Crystal & Space group & lab value & Method & Remark & Result \\
\hline
cubic NiAs$_2$ & - & - & PET-OMAD-S (machine-learned potential) & - & arithmetic mean of the Voigt and Reuss shear moduli 53.46 GPa; VRH Young's modulus 140.0 GPa; elastic stiffness coefficient c$_{11}$ 214.6 GPa; elastic stiffness coefficient c$_{12}$ 76.23 GPa; elastic stiffness coefficient c$_{44}$ 44.94 GPa; Poisson's ratio from the Hill-averaged bulk and shear moduli 0.309 \\
Pr$_2$AuO$_4$ & I4/mmm, #139 & - & SevenNet-l3i5 (machine-learned potential) & - & arithmetic mean of the Voigt and Reuss shear moduli 49.02 GPa; VRH Young's modulus 130.5 GPa; elastic stiffness coefficient c$_{11}$ 293.9 GPa; elastic stiffness coefficient c$_{12}$ 142.3 GPa; elastic stiffness coefficient c$_{13}$ 55.15 GPa; elastic stiffness coefficient c$_{33}$ 159.2 GPa \\
WTi$_2$VO$_8$ & C222, #21 & - & SevenNet-0 (machine-learned potential) & doubtful: it relaxed to a cell whose proportions differ from the given one's by over 8% & arithmetic mean of the Voigt and Reuss shear moduli 34.05 GPa; VRH Young's modulus 95.22 GPa; Poisson's ratio from the Hill-averaged bulk and shear moduli 0.398; polycrystalline longitudinal sound velocity 6.247 km s⁻¹; isotropic aggregate V$_S$ 2.568 km s⁻¹; θ$_D$ from elastic constants 375.0 K \\
Sc$_3$YGaN$_5$ & R3m, #160 & - & PET-MAD-S 1.6 (machine-learned potential) & - & arithmetic mean of the Voigt and Reuss shear moduli 115.9 GPa; VRH Young's modulus 288.8 GPa; elastic stiffness coefficient c$_{11}$ 367.1 GPa; elastic stiffness coefficient c$_{12}$ 120.7 GPa; elastic stiffness coefficient c$_{13}$ 83.23 GPa; elastic stiffness coefficient c$_{33}$ 399.5 GPa \\
In2GaP3 & P3m1 & - & PET-MAD-S 1.6 (machine-learned potential) & - & arithmetic mean of the Voigt and Reuss shear moduli 35.54 GPa; VRH Young's modulus 90.83 GPa; elastic stiffness coefficient c$_{11}$ 120.4 GPa; elastic stiffness coefficient c$_{12}$ 44.88 GPa; elastic stiffness coefficient c$_{13}$ 36.07 GPa; elastic stiffness coefficient c$_{33}$ 139.3 GPa \\
α-quartz SiO$_2$ & - & shear modulus 45 GPa (quartz), Young's modulus 75.8 GPa (quartz, single crystal, whisker, 2-10 micron), C11 86.8 GPa (296 K, ultrasonic pulse-echo), C12 7.04 GPa (quartz, trigonal, single crystal, 298 K), C13 11.91 GPa (quartz, trigonal, single crystal, 298 K), C33 105.75 GPa (quartz, trigonal, single crystal, 298 K) & DFT (PBEsol) & doubtful: the cell is unstable against strain in DFT & arithmetic mean of the Voigt and Reuss shear moduli 39.51 GPa; VRH Young's modulus 81.95 GPa; elastic stiffness coefficient c$_{11}$ 74.94 GPa; elastic stiffness coefficient c$_{12}$ 2.86 GPa; elastic stiffness coefficient c$_{13}$ 5.68 GPa; elastic stiffness coefficient c$_{33}$ 88.44 GPa \\
ordered Hg$_{0.5}$Zn$_{0.5}$S$_{0.5}$Se$_{0.5}$ & R3m, #160 & - & Stillinger-Weber (force field) & - & arithmetic mean of the Voigt and Reuss shear moduli 28.27 GPa; VRH Young's modulus 74.82 GPa; elastic stiffness coefficient c$_{11}$ 110.9 GPa; elastic stiffness coefficient c$_{12}$ 51.20 GPa; elastic stiffness coefficient c$_{13}$ 48.57 GPa; elastic stiffness coefficient c$_{33}$ 117.2 GPa \\
La$_5$N$_4$Sb & C2/m, #12 & - & PET-MAD-S 1.6 (machine-learned potential) & - & arithmetic mean of the Voigt and Reuss shear moduli 39.35 GPa; VRH Young's modulus 99.91 GPa \\
RbH$_2$PO$_3$Te & Cm, #8 & - & DFT (PBEsol) & - & arithmetic mean of the Voigt and Reuss shear moduli 12.86 GPa; VRH Young's modulus 31.68 GPa; Poisson's ratio from the Hill-averaged bulk and shear moduli 0.231; polycrystalline longitudinal sound velocity 3.234 km s⁻¹; isotropic aggregate V$_S$ 1.912 km s⁻¹ \\
Ta4AlGeC2 & P-6m2 & - & PET-OMat-S (machine-learned potential) & - & arithmetic mean of the Voigt and Reuss shear moduli 107.9 GPa; VRH Young's modulus 273.4 GPa; elastic stiffness coefficient c$_{11}$ 308.8 GPa; elastic stiffness coefficient c$_{12}$ 111.7 GPa; elastic stiffness coefficient c$_{13}$ 150.3 GPa; elastic stiffness coefficient c$_{33}$ 320.7 GPa \\
TaP & P-62m & - & PET-MAD-S 1.6 (machine-learned potential) & - & arithmetic mean of the Voigt and Reuss shear moduli 51.27 GPa; VRH Young's modulus 137.4 GPa; elastic stiffness coefficient c$_{11}$ 180.5 GPa; elastic stiffness coefficient c$_{12}$ 126.5 GPa; elastic stiffness coefficient c$_{13}$ 108.9 GPa; elastic stiffness coefficient c$_{33}$ 240.4 GPa \\
TiSiC$_2$ & R3m, #160 & - & MACE-MPA-0 (machine-learned potential) & - & arithmetic mean of the Voigt and Reuss shear moduli 59.38 GPa; VRH Young's modulus 158.4 GPa; elastic stiffness coefficient c$_{11}$ 285.9 GPa; elastic stiffness coefficient c$_{12}$ 155.3 GPa; elastic stiffness coefficient c$_{13}$ 85.39 GPa; elastic stiffness coefficient c$_{33}$ 230.0 GPa \\